First-principles data

According to AM05, ScNi2Ga7 in I4/mmm has a calculated VBM–CBM gap of 0.00 eV.
According to HISS+SOC, Ba4Hf3Se10 in I4/mmm has a calculated VBM–CBM gap of 1.16 eV.
According to HSE06 hybrid DFT, Pb2CdS3 in Amm2 has a calculated VBM–CBM gap of 1.21 eV.
According to r2SCAN meta-GGA, GeS2 in Pa-3 has a calculated VBM–CBM gap of 0.00 eV. When GeS2 (amorphous) is measured, the optical gap is 3.2 eV (298 K, approximate).
According to PBE0, MgBe4SSe4 in R3m has a calculated VBM–CBM gap of 3.76 eV.
At the HSE06 hybrid DFT level, TlNbOBr4 in C2 (+1.6% biaxial strain in the (010) plane) shows a calculated VBM–CBM gap of 1.88 eV.
According to DFT (PBEsol), tetragonal zircon BiVO4 in I41/amd (+2.4% biaxial strain in the (001) plane) has a calculated VBM–CBM gap of 2.71 eV.
At the r2SCAN meta-GGA level, BaGe3O4 in P-62c shows a calculated VBM–CBM gap of 2.52 eV.
According to PBE0, CaSiF6 in R-3 (-2% uniaxial strain along [0001]) has a calculated VBM–CBM gap of 10.58 eV.
According to DFT (PBEsol), ScSnIO6 in P312 (remark: doubtful: two programs disagree under PBEsol) has a calculated VBM–CBM gap of 1.51 eV.
According to HISS, chalcopyrite-type ZnSnSb2 (+1.5% uniaxial strain along [100]) has a calculated VBM–CBM gap of 0.83 eV. Experiment gives unstrained ZnSnSb2 (I-42d) a band gap of 0.4 eV.
At the r2SCAN meta-GGA level, WCo4Ir4 in Cm shows a calculated VBM–CBM gap of 0.00 eV.